Formula, Space group, System, Functional, Remark, Result, experiment
bct indium, -, -, LDA, -, density 7.747 g/cm³; mean distance to the nearest neighbour 3.238 Å, density 7.289 g/cm³ (293 K)
orthorhombic GeMoSi3Zr, Amm2, -, PET-OMat-S (machine-learned potential), without LO-TO splitting, highest zone-center phonon 300 cm-1, -
CdPTe3, C2/m, -, PBE+D3(BJ), -, formation energy -0.01 eV/atom, -
KNi2Se2, I4/mmm, +2.4% biaxial strain in the (001) plane, PET-OMat-S (machine-learned potential), -, "energy relative to the unstrained cell 2.075 meV/atom; mean in-plane stress, positive in tension 0.725 GPa", -
trigonal ordered Cd0.5Hg0.5S0.5Te0.5, P3m1, -, SevenNet-0+D3(BJ) (machine-learned potential), -, elastic constant C44 4.30 GPa; Poisson's ratio (Hill average) 0.444; longitudinal speed of sound in a polycrystal 2.779 km/s; transverse speed of sound in a polycrystal 0.881 km/s; elastic Debye temperature 95.84 K, -
trigonal S2Se2TaW, P3m1, (0001) in-plane biaxial strain of -4.5%, PBE+D3(BJ), -, computed band gap 0.00 eV, -
monoclinic NiPtSi4Zr2, Pm, -, LDA, -, mean distance from the Zr site to its first shell of neighbours 2.908 Å, -
MgZn2O3, P-3m1, -, HSE06@PBE, -, computed smallest direct gap 3.744 eV, "MgZn2O3 (alloy, P63mc): band gap 3.99 eV (film, optical transmission)"
tetragonal F7GeTl3, P4/mbm, (001) in-plane biaxial strain of +0.8%, PBEsol, -, electron effective mass 0.50 m_e, -
La2Fe2Cd, Pbam, -, PBE, -, magnetic moment 0.64 μB/atom, -
rhombohedral BiGe2SbTe5, R3m, -, r²SCAN+rVV10, doubtful: it includes the strain energy of another functional's geometry, formation energy -0.11 eV/atom, -
hexagonal N3Nb2Ta, P-6m2, (0001) in-plane biaxial strain of -3%, PBEsol, -, computed band gap 0.00 eV, -
rhombohedral C5Ti8, R-3m, -, LDA, -, density of states within about 0.4 eV of the Fermi level 0.518 states/eV per atom, -
ordered MoS1.5Se0.5, -, isolated sheet, PBEsol, doubtful, ionization potential 5.97 eV, -
tetragonal BaTiO3, P4mm, -0.8% biaxial strain in the (110) plane, rigid-ion Morse (force field), -, volume 12.7 Å³/atom, unstrained BaTiO3 (P4mm): volume 12.85 Å³/atom (diffraction)
ordered InTe0.5Se0.5, -, isolated sheet, HSE06, -, computed smallest direct gap 1.865 eV, -
Ga2Al4As3Sb3, Cm, +1.5% biaxial strain in the (100) plane, mBJ, -, electron effective mass 0.15 m_e, -
orthorhombic BRe3, Cmcm, -, LDA, -, volume 12.0 Å³/atom, volume 12.21 Å³/atom (diffraction)
tetragonal CrN2Ti, P4/mmm, (110) in-plane biaxial strain of +1.2%, MACE-MPA-0 (machine-learned potential), -, volume 9.0 Å³/atom, -
YGa3, Pm-3m, -, r2SCAN, without LO-TO splitting, highest zone-center phonon 211 cm-1, -
rhombohedral AuPd, R-3m, (0001) in-plane biaxial strain of +1%, vdW-DF-cx, -, "density of states within about 0.2 eV of the Fermi level 0.616 states/eV per atom; mean Fermi velocity 5.159 10⁵ m/s; energy relative to the unstrained cell 2.599 meV/atom; mean in-plane stress, positive in tension 2.554 GPa", -
Ca2AgGe, P4/mmm, -, SevenNet-l3i5 (machine-learned potential), -, volume 24.9 Å³/atom, -
hexagonal BBiPd6Tl, P-6, -, r2SCAN, -, volume 16.2 Å³/atom, -
F6SnZr, -, "isolated sheet, isotropic in-plane strain of -1%", PBE, -, mean distance to the nearest neighbour 2.083 Å; height between the outermost atoms 4.488 Å; shortest distance from Zr to its first shell of neighbours 2.053 Å; longest distance from Zr to its first shell of neighbours 2.219 Å, -
anatase titania, -, at p = 3 GPa, PBEsol, -, static dielectric constant 45.3, "TiO2 (anatase, I41/amd) at ambient pressure: static permittivity 31 (298 K, at 1 MHz)"
cubic P4TlY3Zn, P-43m, -, PBE, -, lattice constant a 6.488 Å; density 4.015 g/cm³; mean distance to the nearest neighbour 2.640 Å; shortest distance from Zn to its first shell of neighbours 2.495 Å; longest distance from Zn to its first shell of neighbours 2.495 Å, -
tetragonal Ti3Zn5, P4/mmm, -, PET-OMat-S (machine-learned potential), -, shear modulus (Hill average) 47.80 GPa; Young's modulus (Hill average) 123.3 GPa; elastic constant C11 132.0 GPa; elastic constant C12 80.43 GPa; elastic constant C13 81.80 GPa; elastic constant C33 129.5 GPa, -
SnAsO3, Fm-3m, -, AM05, -, volume 12.2 Å³/atom, -
Bi2Te3-type diindium tritelluride, -, fixed Sb2Te3 cell, LDA, -, density of states within about 0.2 eV of the Fermi level 0.358 states/eV per atom, -
orthorhombic AlAsGaN, Pmm2, under +3.6% shear between [001] and [100], PBE, -, mean distance to the nearest neighbour 2.107 Å; shortest distance from N to its first shell of neighbours 1.968 Å; longest distance from N to its first shell of neighbours 2.115 Å, -
1T-PtSe2, P-3m1, "+2.4% biaxial strain in the (0001) plane, other dimensions held", PBE+D3(BJ), -, lowest optical phonon at the zone centre (negative if imaginary) 151.3 cm⁻¹, -
tetragonal trilithium arsenate, I4/mmm, -, PBEsol, -, volume 8.3 Å³/atom, -